- RuSi2V5 (space group P-4m2, tetragonal): hybrid DFT (HSE06) density of states within about 0.4 eV of the Fermi level 0.380 states/eV per atom
- PuSe (space group Fm-3m, cubic): DFT-PBEsol lattice constant a 5.774 Å, density 11.15 g/cm³, mean distance to the nearest neighbour 2.887 Å, mean distance from Se to its 6 nearest neighbours 2.887 Å; vs measured: a = 5.775 Å (300 K)
- ordered PbS0.2Te0.8 (space group R-3m, rhombohedral), (11-20) facet, d_slab = 9.0 Å: DFT-PBEsol ionization energy 4.75 eV
- Al4Cu3Ir4Mo (space group C2, monoclinic): PET-OMat-S (machine-learned potential) bulk modulus 187 GPa
- 1T-NbS2 (space group P-3m1, trigonal): optB86b-vdW density of states within about 0.4 eV of the Fermi level 0.512 states/eV per atom
- GaMgPdRh (space group F-43m, cubic), neutral vacancy on the magnesium sublattice, cell size N_atoms = 32: DFT-PBEsol density of states within about 0.4 eV of the Fermi level 0.313 states/eV per atom
- MnRh2Zr (space group Fm-3m, cubic), neutral vacancy on the zirconium sublattice, 32-atom supercell, referenced to the pure elements: DFT-PBEsol formation energy 3.79 eV
- W2Ru3Ir3 (space group Pm): OFR2 density of states within about 0.4 eV of the Fermi level 0.548 states/eV per atom
- RuTi2W (space group P4/mmm, tetragonal), neutral vacancy on the tungsten sublattice, 32-atom supercell, referenced to the pure elements: DFT-PBEsol formation energy 2.52 eV
- Cl3CrF3La (space group Fmm2, orthorhombic): r2SCAN+rVV10 (remark: doubtful) electron effective mass 1.36 electron masses
- CoGe (space group Pnma), (100) surface, 10.7 Å film: DFT-PBEsol calculated band gap 0.00 eV; vs measured: bulk CoGe (P213): band gap 0 eV (metallic, no gap)
- ordered Ba0.5Sr0.5TaNO2 (space group Cm, monoclinic): hybrid DFT (HSE06) (remark: doubtful) calculated band gap 1.38 eV; vs measured: Ba0.5Sr0.5TaNO2 (alloy, Pm-3m): band gap 1.95 eV (diffuse reflectance)
- Br3Cl2Cs2GeI (space group Cm, monoclinic): DFT (LDA) (remark: doubtful: it includes the strain energy of another functional's geometry) formation energy -1.43 eV per atom
- BaGaHSn (space group P3m1, trigonal), (11-20) facet, d_slab = 4.5 Å: DFT (r2SCAN) calculated smallest direct gap 0.849 eV
- In4Ga2P3As3 (space group P-4m2): hybrid DFT (HSE06) calculated widest gap near the Fermi level 1.058 eV, calculated gap between filled and empty levels 1.058 eV
- Al4Co2Mn (space group R-3m, rhombohedral), manganese-site hafnium, 1-in-6 replacement: DFT-PBEsol density of states within about 0.4 eV of the Fermi level 0.500 states/eV per atom, spin polarisation near the Fermi level -3.62 %, net spin moment of the cell 3.217 μB, largest spin moment on one atom 2.682 μB